{"formula": "InVCSn", "sg": "P3m1", "case": "at p = 0.5 GPa", "xc": "DFT (PBE)", "a [Å]": 3.478, "unit-cell edge length c [Å]": 7.585, "D_calc [g/cm^3]": 6.195, "average distance from each atom to its closest neighbor [Å]": 2.159}
{"formula": "BiSb₃Se₂Te₄", "case": "two-dimensional structure", "xc": "DFT (PBE)", "a [Å]": 4.257, "cell length b [Å]": 7.387, "average distance from each atom to its closest neighbor [Å]": 3.000, "thickness t measured between outermost atomic centres [Å]": 7.165}
{"formula": "pre-perovskite PbTiO3", "sg": "I4/m", "xc": "DFT (PBEsol)", "a [Å]": 12.38, "unit-cell edge length c [Å]": 3.771, "D_calc [g/cm^3]": 6.961, "average distance from each atom to its closest neighbor [Å]": 1.913, "observed": "a = 12.385, c = 3.82 Å (293 K, synchrotron powder diffraction); PbTiO3 (P4mm): density 7.78 g/cm³ (ceramic)"}
{"formula": "FeCo₂Si₆", "sg": "P3̄m1", "case": "uniaxially strained by -2% along [0001]", "xc": "DFT (PBEsol)", "a [Å]": 3.784, "unit-cell edge length c [Å]": 9.064, "D_calc [g/cm^3]": 5.056, "average distance from each atom to its closest neighbor [Å]": 2.287, "shortest Co–neighbor distance in the first coordination shell [Å]": 2.278, "maximum distance from Co to its first-shell neighbors [Å]": 2.313}
{"formula": "ordered Mg₀.₅Hg₀.₅S", "sg": "P4̄m2", "case": "-2.4% biaxial strain parallel to (001)", "xc": "DFT (PBEsol)", "a [Å]": 4.014, "unit-cell edge length c [Å]": 5.863, "D_calc [g/cm^3]": 5.079, "average distance from each atom to its closest neighbor [Å]": 2.461, "shortest Mg–neighbor distance in the first coordination shell [Å]": 2.437, "maximum distance from Mg to its first-shell neighbors [Å]": 2.437}
{"formula": "NbW₃Mo₂", "sg": "Amm2", "case": "uniaxially strained by +0.75% along [010]", "xc": "r2SCAN meta-GGA", "a [Å]": 3.179, "cell length b [Å]": 4.550, "unit-cell edge length c [Å]": 13.45, "D_calc [g/cm^3]": 14.29, "average distance from each atom to its closest neighbor [Å]": 2.730, "shortest Mo–neighbor distance in the first coordination shell [Å]": 2.711}
{"formula": "HgSe", "sg": "P3₂21", "xc": "DFT (PBE)", "a [Å]": 4.577, "unit-cell edge length c [Å]": 9.969, "D_calc [g/cm^3]": 7.699, "average distance from each atom to its closest neighbor [Å]": 2.518, "observed": "HgSe (zincblende, F-43m): density 8.24 g/cm³"}
{"formula": "ordered Cd₀.₈Hg₀.₂S₀.₂Se₀.₈", "sg": "R3m", "xc": "DFT (PBEsol)", "a [Å]": 4.279, "unit-cell edge length c [Å]": 52.36, "D_calc [g/cm^3]": 5.989, "average distance from each atom to its closest neighbor [Å]": 2.606, "shortest Se–neighbor distance in the first coordination shell [Å]": 2.629, "maximum distance from Se to its first-shell neighbors [Å]": 2.649}
{"formula": "2H beta-GaSe", "case": "+2.4% biaxial strain parallel to (0001)", "xc": "PBE+D3(BJ)", "a [Å]": 3.860, "unit-cell edge length c [Å]": 15.73, "D_calc [g/cm^3]": 4.866, "average distance from each atom to its closest neighbor [Å]": 2.475, "shortest Ga–neighbor distance in the first coordination shell [Å]": 2.449, "maximum distance from Ga to its first-shell neighbors [Å]": 2.502, "observed": "unstrained GaSe (hexagonal, P63/mmc): density 5.03 g/cm³; unstrained GaSe (β (GaS type), P63/mmc): a = 3.755 Å (β assignment uncertain)"}
{"formula": "CdInAlO₄", "sg": "Imma", "xc": "DFT (PBE)", "a [Å]": 6.095, "cell length b [Å]": 6.434, "unit-cell edge length c [Å]": 8.977, "D_calc [g/cm^3]": 6.005, "average distance from each atom to its closest neighbor [Å]": 2.026}
{"formula": "KLaHfBiO₆", "sg": "F4̄3m", "xc": "DFT (PBEsol)", "a [Å]": 8.397, "D_calc [g/cm^3]": 7.421, "average distance from each atom to its closest neighbor [Å]": 2.231}
{"formula": "CuAuClI", "sg": "Pmm2", "xc": "DFT (PBEsol)", "a [Å]": 4.151, "cell length b [Å]": 4.166, "unit-cell edge length c [Å]": 5.867, "D_calc [g/cm^3]": 6.922, "average distance from each atom to its closest neighbor [Å]": 2.464}
{"formula": "ordered W₀.₅Mo₀.₅S₂", "sg": "P6̄m2", "case": "-1% biaxial strain parallel to (0001)", "xc": "PBE+D3(BJ)", "a [Å]": 3.119, "unit-cell edge length c [Å]": 12.14, "D_calc [g/cm^3]": 6.626, "average distance from each atom to its closest neighbor [Å]": 2.397, "shortest W–neighbor distance in the first coordination shell [Å]": 2.401, "maximum distance from W to its first-shell neighbors [Å]": 2.401}
{"formula": "LuScSi₂O₇", "sg": "C2", "case": "at p = 4 GPa", "xc": "r2SCAN meta-GGA", "a [Å]": 6.621, "cell length b [Å]": 8.556, "unit-cell edge length c [Å]": 4.660, "D_calc [g/cm^3]": 4.986, "average distance from each atom to its closest neighbor [Å]": 1.714, "shortest Lu–neighbor distance in the first coordination shell [Å]": 2.171}
{"formula": "Ge₃Si₂C", "sg": "Imm2", "case": "uniaxially strained by +3% along [001]", "xc": "DFT-LDA", "a [Å]": 3.614, "cell length b [Å]": 10.82, "unit-cell edge length c [Å]": 5.314, "D_calc [g/cm^3]": 4.572, "average distance from each atom to its closest neighbor [Å]": 2.078, "shortest C–neighbor distance in the first coordination shell [Å]": 1.882}
{"formula": "HoCoGa", "sg": "Pnma", "xc": "DFT (PBE)", "a [Å]": 7.016, "cell length b [Å]": 4.399, "unit-cell edge length c [Å]": 6.844}